Computed values

- Sr$_2$BiAlO$_6$ (space group P2$_1$/c, No. 14): r²SCAN cell volume per atom 12.5 Å3/atom
- NaVSe2F2 (space group P21): r²SCAN cell volume per atom 19.8 Å3/atom
- C$_{18}$H$_{32}$CdN$_6$O$_8$ (space group C2, No. 5): r2SCAN+rVV10 cell volume per atom 9.2 Å3/atom
- Ba6Sr3Pd (space group R-3m): r²SCAN cell volume per atom 58.2 Å3/atom
- ScZnGa$_6$ (space group Cmmm, No. 65): r²SCAN cell volume per atom 17.5 Å3/atom
- C$_{14}$H$_{24}$F$_4$N$_4$Ti (space group P$\bar{1}$, No. 2): r2SCAN+rVV10 cell volume per atom 8.3 Å3/atom; vs lab value: volume = 8.88 Å³/atom (203 K, diffraction)
- Ta$_2$RhAu (space group I4/mmm, No. 139): r²SCAN cell volume per atom 16.3 Å3/atom
- CsKHg$_2$SbAs (space group P3m1, No. 156): r2SCAN+rVV10 cell volume per atom 34.0 Å3/atom
- TlAg$_2$F$_6$ (space group P2$_1$/c, No. 14): r²SCAN cell volume per atom 16.4 Å3/atom
- Mg$_3$Pt$_{12}$Sn (space group P4/mmm, No. 123): r²SCAN cell volume per atom 15.4 Å3/atom
- Ra₂MnWO₆ (space group Fm3̄m, No. 225): r2SCAN+U cell volume per atom 14.5 Å3/atom
- Nb2RuAu (space group I4/mmm): r²SCAN cell volume per atom 16.3 Å3/atom
- Dy$_4$BIBr$_4$ (space group C2/m, No. 12): r2SCAN+rVV10 cell volume per atom 27.8 Å3/atom
- Sr$_6$RhBi$_2$ (space group P$\bar{6}$2m, No. 189): r2SCAN+rVV10 cell volume per atom 35.8 Å3/atom
- LaRh2Sb (space group Pnma): r²SCAN cell volume per atom 21.1 Å3/atom
- MgNiSi$_2$ (space group Cmcm, No. 63): r²SCAN cell volume per atom 13.8 Å3/atom
- C$_2$Cl$_6$ (space group Pnma, No. 62): r2SCAN+rVV10 cell volume per atom 21.7 Å3/atom; vs lab value: volume = 23.49 Å³/atom (293 K, diffraction)
- La2InSb4 (space group P-4m2): r2SCAN+rVV10 cell volume per atom 30.7 Å3/atom
- C$_3$H$_{12}$BN (space group R3m, No. 160): r2SCAN+rVV10 cell volume per atom 7.6 Å3/atom; vs lab value: volume = 8.25 Å³/atom (150 K, diffraction)
- K2SrMgCl6 (space group P21/c): r2SCAN+rVV10 cell volume per atom 27.2 Å3/atom
- AgAuS (space group P2$_1$/m, No. 11): r2SCAN+rVV10 cell volume per atom 21.9 Å3/atom
- LaNiSn (space group P$\bar{6}$2m, No. 189): r²SCAN cell volume per atom 22.1 Å3/atom
- C$_{12}$H$_{12}$N$_4$O$_2$S (space group P$\bar{1}$, No. 2): r2SCAN+rVV10 cell volume per atom 9.3 Å3/atom
- Ba$_3$CuOs$_2$O$_9$ (space group C2/m, No. 12): r²SCAN cell volume per atom 13.3 Å3/atom
- SrPdAuSn2 (space group I-4m2): r²SCAN cell volume per atom 24.6 Å3/atom
- NaLiPaBr$_6$ (space group P$\bar{3}$1c, No. 163): r2SCAN+rVV10 cell volume per atom 30.4 Å3/atom
- Sc$_2$TaIr$_9$ (space group P4/mmm, No. 123): r²SCAN cell volume per atom 15.0 Å3/atom
- EuYCuSeS$_2$ (space group Cmcm, No. 63): r²SCAN cell volume per atom 22.6 Å3/atom
- CoMn$_2$Ti$_2$S$_8$ (space group C2/m, No. 12): r²SCAN cell volume per atom 17.6 Å3/atom
- YCuAgSi$_2$ (space group I$\bar{4}$m2, No. 119): r²SCAN cell volume per atom 17.0 Å3/atom
- Sc$_2$MgAu$_2$ (space group P4/mbm, No. 127): r²SCAN cell volume per atom 20.4 Å3/atom
- CaYSc (space group C2/m, No. 12): r²SCAN cell volume per atom 32.9 Å3/atom